Calculated properties

r2SCAN predicts that a (001)-oriented surface of B1 ScP (thickness t = 10.6 Å) has a work function of 4.37 eV. WC gives a sheet of BiSbTa2Se8 a work function of 5.53 eV. PBEsol predicts that a (010)-oriented surface of PtNiGe2 in Pmc2_1, #26 (thickness t = 11.9 Å) has a work function of 4.79 eV. LDA gives a (010)-oriented surface of PdNiGeSi in Pmc2_1, #26 (thickness t = 5.9 Å) a work function of 4.56 eV. PBEsol predicts that the (10-11) surface of Hf2N2Se in P-3m1 (11.2 Å film) has a work function of 3.45 eV. LDA gives a (110)-oriented surface of pyrite-type PdSe2 (thickness t = 6.6 Å) a work function of 5.27 eV. When PdSe2 (puckered pentagonal layered, Pbca) is measured, the work function is 4.88 eV (film, 20 layers, Kelvin probe force microscopy). BLYP predicts that the (100) surface of FeB-type TiSi in Pnma (13.1 Å film) has a work function of 2.75 eV. LDA gives a sheet of ScVAs2Cl2 in Pm, #6 (2-layer stack) (remark: doubtful) a work function of 5.03 eV. PBE gives a (11-20)-oriented surface of AlB2 in P6/mmm, #191 (thickness t = 9.0 Å) a work function of 4.73 eV. LDA gives a (10-10)-oriented surface of PtCuSn2 in P-3m1, #164 (thickness t = 10.6 Å) a work function of 4.60 eV. vdW-DF-cx gives the (11-20) surface of nickeline (NiAs) in P63/mmc (7.3 Å film) a work function of 5.06 eV. r2SCAN predicts that a (010)-oriented surface of TaNb2C3 in Immm, #71 (thickness t = 9.0 Å) has a work function of 3.46 eV. r2SCAN predicts that a (001) film of Zr2Ag (thickness ~12 Å, Hf replacing the outermost Zr atoms) has a work function of 3.85 eV. r2SCAN gives a (100)-oriented surface of MnP-type CoP (thickness t = 5.0 Å) a work function of 5.25 eV. rev-vdW-DF2 predicts that a (0001)-oriented surface of ScCd3 in P6_3/mmc, #194 (thickness t = 12.0 Å) has a work function of 4.09 eV. PBEsol predicts that the (110) surface of AuLiGa in F-43m (14.9 Å film) has a work function of 3.36 eV. PBE predicts that a (100)-oriented surface of ordered Mg0.5Zn0.5 in Pmmn, #59 (thickness t = 4.7 Å) has a work function of 3.69 eV. PBE predicts that a (101)-oriented surface of BaMn2P2 in I4/mmm, #139 (thickness t = 7.2 Å) has a work function of 3.95 eV. LDA gives a (100)-oriented surface of IrPtSi2 in Pmn2_1, #31 (thickness t = 5.3 Å) a work function of 5.12 eV. LDA gives a sheet of BiTaS2Se2 in Cm (2 layers) (remark: doubtful) a work function of 5.79 eV. WC gives a (11-20)-oriented surface of Si2CGe in P3m1, #156 (thickness t = 5.1 Å) a work function of 4.85 eV. vdW-DF-C09 gives a (001) film of Ni2Cu3 (parent-cubic {110} orientation, thickness of about 12 Å, with replacement of the outermost copper by silver) a work function of 4.48 eV. optB88-vdW gives a sheet of NbSnS4 in C2/m, #12 (layer number N = 1) a work function of 6.09 eV. r2SCAN gives a (100)-oriented surface of orthorhombic RuB2 (thickness t = 5.7 Å) a work function of 5.07 eV. PBEsol predicts that the (100) surface of SrAuSi3 in I4mm (8.8 Å film) has a work function of 3.77 eV. PBE predicts that a (0001) film of WSi2 (thickness ~9 Å, Sn replacing the outermost Si atoms) has a work function of 3.65 eV. PBEsol gives a (110)-oriented surface of TiAgAl2 in P4/mmm, #123 (thickness t = 6.1 Å) a work function of 4.28 eV. PBEsol gives a sheet of Ta3SeS5 a work function of 5.84 eV. PBEsol predicts that a (11-20)-oriented surface of TiTaC in P3m1, #156 (thickness t = 6.1 Å) has a work function of 3.44 eV. PBE predicts that a (100)-oriented surface of CoFe in C2/m, #12 (thickness t = 8.5 Å) has a work function of 4.07 eV. r²SCAN+rVV10 predicts that a (10-10)-oriented surface of TiNi2Al3 in P-3m1, #164 (thickness t = 7.2 Å) has a work function of 4.32 eV. PW91 gives a (010)-oriented surface of TaMo4 in Fmmm, #69 (thickness t = 4.5 Å) a work function of 4.28 eV.